Computed values

- rhombohedral La2Rh3Zn (R-3m, rhombohedral): DFT-PBEsol logarithmic mean energy of the phonons that couple 10.6 meV, London penetration depth without defects 63 nm, coherence length without defects 309 nm, spread of the superconducting gap over the Fermi surface 50 %, product of λ and the phonons' mean square energy 88 meV²
- orthorhombic ordered GaSb0.2P0.8 (Imm2, orthorhombic): hybrid DFT (HSE06) net magnetic moment 0.0 μB/atom
- trigonal Ba2Cd3MnSb4 (P3m1, trigonal): r2SCAN+rVV10 net magnetic moment 0.0 μB/atom
- monoclinic AcBiO8Sb2 (C2, monoclinic): G0W0 from r2SCAN (with r2SCAN's spin-orbit coupling added) calculated least direct gap by G0W0 with spin-orbit coupling 4.61 eV, calculated excess of the least direct gap over the band gap by G0W0 with spin-orbit coupling 0.09 eV
- tetragonal BrCs2F2I (I4mm, tetragonal): DFT (r2SCAN) net magnetic moment 0.0 μB/atom
- cubic Ag2PrZn (Fm-3m, cubic): a learned potential, harmonic, on a structure that the potential relaxed and DFT didn't lowest optical phonon at Γ (negative if imaginary) by a learned potential 72 cm⁻¹, highest phonon at Γ without the LO shift by a learned potential 150 cm⁻¹, lowest phonon among the waves that double the cell (negative if imaginary) by a learned potential -45 cm⁻¹, most imaginary phonon (negative, or 0 if there is none) by a learned potential -45 cm⁻¹, top of the phonon spectrum by a learned potential 151 cm⁻¹
- triclinic F4O12Te7 (P1, triclinic): r2SCAN+rVV10 static dielectric constant 18
- hexagonal Al3CuGe2La3 (P-62m, hexagonal): DFT-PBEsol phonon-limited resistivity at 300 K along the best direction 78.81 μΩ cm, ratio of the highest to the lowest resistivity by direction 1.46, phonon-limited resistivity at 77 K by Ziman's formula 14.88 μΩ cm, rise of the phonon-limited resistivity with temperature at 300 K 0.358 % per K, Drude lifetime of the electrons at 300 K 7.3 fs, plasma energy in PBEsol 2.76 eV
- tetragonal Al2CF2 (I-4m2, tetragonal): r2SCAN+D4 density 2.84 g/cm³, energy above competing phases 224 meV/atom
- monoclinic Na2O11Ti5 (C2/m, monoclinic): r2SCAN, of the electrons alone, at long wavelengths refractive index 2.205, birefringence 0.239
- rhombohedral BaCdLi4 (R-3m, rhombohedral): r2SCAN+rVV10 volume 28 Å³/atom
- tetragonal Al5LiNi2 (I4/mmm, tetragonal): DFT (r2SCAN) volume 14 Å³/atom
- orthorhombic Be3N4W (Pmn2_1, orthorhombic): DFT (r2SCAN) net magnetic moment 0.0 μB/atom
- monoclinic BrHPbSe (C2/m, monoclinic): hybrid DFT (HSE06) calculated least direct gap 2.45 eV
- orthorhombic GeO5Sb2 (Cmc2_1, orthorhombic): DFT (r2SCAN) formation energy -1.5 eV/atom
- paraelectric Al2BaO4: hybrid DFT (HSE06) volume 15 Å³/atom; vs measured: volume = 14.88 Å³/atom (diffraction)